When a sheet of Hg3AsSe4I [P63mc] (2 layers) is calculated with HSE06@PBE (remark: doubtful), the E_vac − E_CBM is 3.78 eV.
When a 2D form of TaS2 (tantalum(IV) sulfide) is calculated with DFT-PBE, the electron work function is 5.94 eV.
We ran DFT-PBEsol on the (001) facet of Sc2Pt [Pnma] (4.1 Å thick film) and found that its electron work function is 1.99 eV.
We ran DFT-PBE on the (11-20) facet of CdZnNF [P3m1] (10.2 Å thick film) and found that its N(E) within ~0.2 eV of EF is 0.149 states/eV per atom.
We ran DFT-PBE on RbK5F6 [C2/m] (remark: doubtful) and found that its hole effective mass mh* harmonically averaged over directions is 3.347 m0.
When the neutral C self-interstitial (C_i) in hexagonal graphite (carbon) (48-site supercell) is calculated with DFT-HSE06 (remark: doubtful), the total spin moment per cell is 0.500 μ_B and the largest on-site spin moment is 0.074 μ_B.
We ran DFT (LDA) on a neutral N monovacancy (VN) (site 3 of 3) in YSc4N5 [Immm] (30-atom host supercell, chemical potentials taken from the elemental phases) (remark: doubtful: it includes the strain energy of another functional's geometry) and found that its E_form is 3.83 eV.
We ran DFT-PBEsol on rock-salt YAs [Fm-3m] and found that its mean atomic volume is 23.7 Å³ per atom. When it is measured, the volume is 24.21 Å³/atom (diffraction).
When Zn substituting for Pt in PtHgSn [F-43m] (1 in 8) is calculated with DFT-PBE (remark: doubtful: it includes the strain energy of another functional's geometry), the substitution energy E_sub is 0.57 eV.
We ran DFT (LDA) on the (001) surface of ScAlO3 [C2/m] (6.4 Å film) (remark: doubtful: it includes the strain energy of another functional's geometry) and found that its γ_surf is 1.18 J/m^2.
We ran DFT-PBEsol on Zn3Pb [Pm-3m] and found that its N(E) within ~0.4 eV of EF is 0.398 states/eV per atom, its G_VRH is 6.08 GPa, its polycrystalline Young's modulus (Hill) is 17.62 GPa, its highest Gamma-point phonon wavenumber of the calculated cell is 132.2 1/cm, its Poisson's ratio (Hill) is 0.450 and its speed of sound (longitudinal, polycrystalline) is 2.729 km/s.
We ran DFT-r2SCAN on the (0001) facet of Fe3Co2 [R-3m] (8.2 Å thick film) and found that its N(E) within ~0.2 eV of EF is 0.631 states/eV per atom, its DOS spin polarization near EF is -54.65 % and its largest on-site spin moment is 2.893 μ_B.